First-principles data

| Formula | Space group | Theory | Remark | Formation energy [eV atom⁻¹] | expt. |
|---|---|---|---|---|---|
| calcium phosphide CaP6 | #221 | DFT-PBEsol | - | 0.59 | - |
| tin zinc oxide SnZn2O3 | #139 | DFT-PBE | doubtful: it includes the strain energy of another functional's geometry | -0.98 | - |
| ordered W0.5Mo0.5C | #187 | SevenNet-0 (machine-learned potential) | - | -0.09 | - |
| intermetallic CoCuAl3 | #156 | DFT-PBE | doubtful: it includes the strain energy of another functional's geometry | -0.39 | - |
| niningerite (magnesium monosulfide) | - | PET-OMat-S (machine-learned potential) | - | -1.43 | formation enthalpy = -348 kJ/mol (niningerite, 298.15 K) |
| intermetallic NbCuRhAl | #99 | r²SCAN+SOC | doubtful: it includes the strain energy of another functional's geometry | -0.48 | - |
| intermetallic TiWIrCu | #99 | DFT (r2SCAN) | - | -0.17 | - |
| wurtzite boron monophosphide | - | DFT-PBEsol | - | -0.43 | BP (F-43m): formation enthalpy = -115.5 kJ/mol (298 K, fluorine combustion calorimetry) |
| tantalum molybdenum nitride TaMoN2 | #194 | DFT (r2SCAN) | - | -0.90 | - |
| Ag2InAu | P4/mmm | DFT (r2SCAN) | - | -0.11 | - |
| LiMg2P2 | I4/mmm | rev-vdW-DF2 | - | -0.41 | - |
| ordered Mg0.25Zn0.75 | #194 | MACE-MPA-0 (machine-learned potential) | - | -0.07 | - |
| ZnGeO3 | R-3c | DFT-PBEsol | doubtful | -1.44 | - |
| intermetallic TaW3 | #65 | rev-vdW-DF2 | - | -0.06 | - |
| intermetallic Ti3Ru2Os | #164 | PET-OMAD-S (machine-learned potential) | - | -0.72 | - |
| B2 MgAu | #221 | MACE-MPA-0 (machine-learned potential) | - | -0.61 | - |
| InGa2PBi2 | I-4m2 | DFT (r2SCAN) | - | -0.06 | - |
| ordered ScSe0.25S0.75 | #221 | SCAN | doubtful: it includes the strain energy of another functional's geometry | -2.00 | - |
| niobium titanium carbide Nb2TiC3 | #164 | vdW-DF2 | - | -0.74 | - |
| ordered Sc0.25In0.25Al0.5N | #99 | MACE-MPA-0+D3(BJ) (machine-learned potential) | - | -1.07 | - |
| intermetallic TaNbMo | #156 | DFT (r2SCAN) | - | -0.08 | - |
| cadmium magnesium nitride CdMg2N2 | #164 | PET-OMat-S (machine-learned potential) | - | -0.27 | - |
| intermetallic Sr3LaBi2 | #71 | vdW-DF | doubtful: it includes the strain energy of another functional's geometry | -0.81 | - |
| RuTaAl2 | I4/mmm | PET-OMAD-S (machine-learned potential) | - | -0.23 | - |